Within MACE-MPA-0 (machine-learned potential), Mg2Sc2MnS6 [C2/m] is found to have a cell volume per atom of 19 Å^3/atom.
cubic MnIr₃Ga₄ [Im3̄m] was studied in PBEsol (remark: not the ground state), where its cell volume per atom equals 13 Å^3/atom.
monoclinic Ag₂HgPbS₂Te₂ [C2] (-2% uniaxial deformation along [010]) was studied in r2SCAN, where its cell volume per atom equals 30 Å^3/atom.
Within r2SCAN, Sc4WMn5 [P4/mmm] (spins ferromagnetic) (remark: doubtful) is found to have a cell volume per atom of 18 Å^3/atom.
orthorhombic SnPSe [Pnna] ((001) in-plane biaxial strain of -2%) was studied in r2SCAN+rVV10, where its cell volume per atom equals 27 Å^3/atom.
tetragonal Li₂LaYS₄ [I4̄m2] was studied in PBEsol, where its cell volume per atom equals 22 Å^3/atom.
Pt4Cu2InGa [I4/mmm] was studied in r2SCAN, where its cell volume per atom equals 15 Å^3/atom.
Within PBEsol, orthorhombic Ca₂PtAu [Amm2] (-1.2% uniaxial deformation along [100]) is found to have a cell volume per atom of 23 Å^3/atom.
Within PBEsol, trigonal AgInTe₂ [P3m1] ((0001) in-plane biaxial strain of -1.6%) is found to have a cell volume per atom of 33 Å^3/atom. As measured, unstrained AgInTe2 (I-42d) has a volume of 33.02 Å³/atom (diffraction).
Within PET-OMat-S (machine-learned potential), orthorhombic VPd₄Au₃ [Fmmm] ((001) in-plane biaxial strain of -3%) is found to have a cell volume per atom of 16 Å^3/atom.
orthorhombic CaCu₃O₄ [Cmmm] (-0.5% uniaxial deformation along [010]) was studied in r2SCAN, where its cell volume per atom equals 12 Å^3/atom.
hexagonal Zr₁₂Al₅TlN₆ [P6̄2m] was studied in r2SCAN, where its cell volume per atom equals 17 Å^3/atom.
Within PET-OMat-S (machine-learned potential), monoclinic CoPtAl₂ [P2₁] (+1.5% uniaxial deformation along [100]) is found to have a cell volume per atom of 14 Å^3/atom.
Within PET-OMat-S (machine-learned potential), rhombohedral Si₃Ge₆C [R3m] (+1% uniaxial deformation along [0001]) is found to have a cell volume per atom of 20 Å^3/atom.
Within PBEsol, rhombohedral Sc₂YAlO₆ [R3̄] is found to have a cell volume per atom of 12 Å^3/atom.
Co2PtFe4 [I4mm] was studied in PBEsol, where its cell volume per atom equals 12 Å^3/atom.
NbNi8 [I4/mmm] was studied in SevenNet-0 (machine-learned potential), where its cell volume per atom equals 11 Å^3/atom.
rhombohedral InGa₃Al₂N₆ [R3] ((112̄0) in-plane biaxial strain of -3%) was studied in PBEsol, where its cell volume per atom equals 11 Å^3/atom.
trigonal TiCuB [P3̄m1] was studied in GAM, where its cell volume per atom equals 12 Å^3/atom.
monoclinic HfZrTiTe₆ [Cm] (+2% uniaxial deformation along [010]) was studied in rev-vdW-DF2, where its cell volume per atom equals 29 Å^3/atom.
CdNb2O6 [C2/m] (-3.6% biaxial strain in the (001) plane) was studied in PET-OMAD-S (machine-learned potential), where its cell volume per atom equals 13 Å^3/atom.
monoclinic C₄H₃P₃ [Pc] was studied in r2SCAN+D3(BJ), where its cell volume per atom equals 15 Å^3/atom.
tetragonal Sc₄In₃N₇ [I4/mmm] (I4/mmm configuration, 19% heteroatomic pairs) was studied in HSE06, where its cell volume per atom equals 12 Å^3/atom.
Within PET-OMat-S (machine-learned potential), monoclinic Si₆S₅ [C2/m] is found to have a cell volume per atom of 23 Å^3/atom.
Within PBEsol+D3, monoclinic C₆HBr₂N₃O₆ [C2] is found to have a cell volume per atom of 13 Å^3/atom. Measurements on it find a volume of 14.61 Å³/atom (296 K, diffraction).
Within PET-OMAD-S (machine-learned potential), trigonal ordered Ga₂BiAs₀.₇₅Sb₀.₂₅ [P3m1] is found to have a cell volume per atom of 28 Å^3/atom.
Within LDA, NaBaVF6 [P312] (+1% biaxial strain in the (0001) plane) is found to have a cell volume per atom of 15 Å^3/atom.
Within HSE06+D3, hexagonal InS [P6₃/mmc] is found to have a cell volume per atom of 27 Å^3/atom. Experiment gives InS (Pnnm) a volume of 23.29 Å³/atom (diffraction).
Within rVV10, triclinic C₁₀H₁₂N₂O₈Te₂ [P1̄] is found to have a cell volume per atom of 11 Å^3/atom.
monoclinic ordered In₀.₁₂₅Ga₀.₃₇₅Al₀.₅As [C2] (pressure: 1.5 GPa) was studied in PET-MAD-S 1.6 (machine-learned potential), where its cell volume per atom equals 23 Å^3/atom.
HfSn3S4Se4 [Pm] was studied in r2SCAN+rVV10, where its cell volume per atom equals 25 Å^3/atom.
Within WC, Sr [Im-3m] is found to have a cell volume per atom of 49 Å^3/atom. In the lab, Sr (Fm-3m) shows a volume of 56.32 Å³/atom (diffraction).